NiSiP2 (#156) by DFT-r2SCAN → a 3.472 Å, unit-cell edge length c 6.393 Å
MgCN2 (R-3m), Na substituting for Mg, 1 in 16 by rev-vdW-DF2 (remark: doubtful: it includes the strain energy of another functional's geometry) → substitutional energy 2.8 eV
Hf3TaNb2C6 (#12), (010)-oriented surface, 4.8 Å thick by rev-vdW-DF2 → workfunction 4.1 eV
PtAg3 (Pm-3m) by vdW-DF2 (remark: doubtful) → density of states N(E) averaged over approximately EF ± 0.4 eV 0.274 states/eV per atom
Ba2AuSb (Fm-3m), neutral Sb vacancy, 32-atom cell by GAM (remark: doubtful) → total spin magnetic moment of the cell 0.244 μ_B, highest spin moment of any atom 0.003 μ_B
cubic AlP, point defect Pd_Al, 1-in-27 replacement by HSE06+SOC → largest orbital moment magnitude on any atom 0.065 μ_B
CuBS2 (P21) by PBE0 → calculated electronic band gap 2.8 eV [lab value: CuBS2 (I-42d): band gap 3.61 eV (powder, UV-Vis diffuse reflectance)]
Mg2Sc6N (#225), (111)-oriented surface, 20.9 Å thick by DFT-PBEsol → density of states N(E) averaged over approximately EF ± 0.2 eV 1.314 states/eV per atom
ordered Hf0.625Ti0.375C (#8), point defect Cl_C (site 4 of 8), 1-in-24 replacement by HISS → density of states N(E) averaged over approximately EF ± 0.4 eV 0.116 states/eV per atom
DyOF (#166) by DFT-HSE06 → magnetization M 1.7 μ_B/atom
Co4Pt5Zn (#123), point defect Fe_Pt (site 1 of 3), 20% Fe substitution by DFT (LDA) → density of states N(E) averaged over approximately EF ± 0.4 eV 1.071 states/eV per atom, spin polarization around the Fermi energy -39.69 %, total spin magnetic moment of the cell 10.52 μ_B, highest spin moment of any atom 2.535 μ_B
ZnV2O4 (#160), neutral point defect Va_Zn (4-fold site), 28-site supercell by DFT-r2SCAN → average outward movement of the atoms coordinating the defect site 0.092 Å, maximum atomic displacement in the host lattice 0.200 Å
ordered Sn0.5Ge0.25Si0.25 (#122), (110)-oriented surface, d_slab = 8.6 Å, hydrogen termination by DFT-HSE06 → ionization potential (IP) 4.8 eV
Ti5Co6Cu (#71) by DFT-PBEsol (remark: without LO-TO splitting) → highest Γ-point phonon frequency 317 cm^-1
ThPdPb (F-43m), Ir substituting for Pd, 1 in 8 by MACE-MPA-0 (machine-learned potential) → substitutional energy 0.5 eV
Hf4RhPd3 (#6), point defect Ni_Pd (site 2 of 3), 1-in-12 replacement by DFT-PBEsol → substitutional energy 0.5 eV
Nb2Mn3Pt (#194), point defect Ni_Pt, 1-in-6 replacement by DFT-PBEsol → substitutional energy 0.7 eV
HfRuSi (#62), (010)-oriented surface, 6.1 Å thick by mBEEF → workfunction 4.5 eV
MAX-phase Ti2GaN, point defect In_Ti, 2.78% In substitution by DFT-PBEsol → density of states N(E) averaged over approximately EF ± 0.4 eV 0.427 states/eV per atom
Ti3Pt2Ga (P4/mmm), neutral Ga vacancy, 24-atom cell by r²SCAN+SOC → density of states N(E) averaged over approximately EF ± 0.4 eV 0.973 states/eV per atom
LaYAuZn (#216), neutral point defect La_Au, 32-atom cell, chemical potentials of the pure elements by r²SCAN+SOC → E_f 2.4 eV
CrAl (#129), neutral point defect Va_Cr, 32-atom host supercell, Al-rich regime by DFT-r2SCAN (remark: doubtful: the cells may be in different spin or electronic states, so their differences needn't come from the stated change) → E_f 0.0 eV
Cr4AgZnTe4Se4 (#44) by DFT-r2SCAN → mean atomic volume 24 Å^3/atom
Ta3V (#225), (110)-oriented surface, 4.5 Å thick by DFT-r2SCAN → average distance from each atom to its closest neighbor 2.596 Å, film thickness (nucleus to nucleus) 2.199 Å, shortest interatomic distance d_min 2.565 Å
ordered InP0.4As0.2Sb0.4 (#22) by DFT-r2SCAN → a 6.208 Å, cell length b 6.209 Å, unit-cell edge length c 30.98 Å
MgScNO (#123), neutral point defect Va_N, 32-site supercell by DFT (LDA) → calculated energy of the lowest unoccupied state relative to the highest occupied state 0.000 eV
MgHfZn2 (Fm-3m) by PET-OMat-S (machine-learned potential) (remark: without LO-TO splitting) → highest Γ-point phonon frequency 243 cm^-1
Gd3InO6 (#148), point defect Zr_In (site 2 of 2), 1-in-4 replacement by DFT-PBEsol → substitutional energy -3.9 eV
HgSe, neutral point defect Va_Hg in a sheet, 32-site supercell by DFT-PBEsol → ionization potential (IP) 5.3 eV
NiAu2CuSn2 (Immm), (001) surface, 12.7 Å film by DFT-r2SCAN → workfunction 4.6 eV
hcp Sn by LDA (VWN) → density of states N(E) averaged over approximately EF ± 0.2 eV 0.511 states/eV per atom, average Fermi velocity 12.30 10⁵ m/s
La2O (P4/mmm), neutral O vacancy, 24-atom cell, La-rich by r²SCAN+rVV10 → E_f 0.7 eV